Calculated properties

HSE predicts that LaPtRhSi2 (No. 129) has a volume of 17.7 Å³/atom. HSE06+D3 gives fcc Rn (relaxed from fcc) a volume of 76.8 Å³/atom. GGA-PBEsol gives Sc4WMn5 (P4/mmm) (spins alternating (110) planes) a volume of 15.0 Å³/atom. vdW-DF3-opt2 gives CS2 (No. 136) a volume of 25.5 Å³/atom. MACE-MPA-0 (machine-learned potential) gives Al4CoFe3 (No. 123) a volume of 11.6 Å³/atom. r2SCAN+D3(BJ) gives Cl (No. 217) a volume of 45.6 Å³/atom. Experiment gives Cl (Cmce) a volume of 27.53 Å³/atom (22 K, diffraction). HSE predicts that CoGe2V (No. 129) (+1% (001) biaxial strain) has a volume of 13.4 Å³/atom. r²SCAN gives NbMo2O6 (P42/mnm) (-3% biaxial strain in the (100) plane) a volume of 11.1 Å³/atom.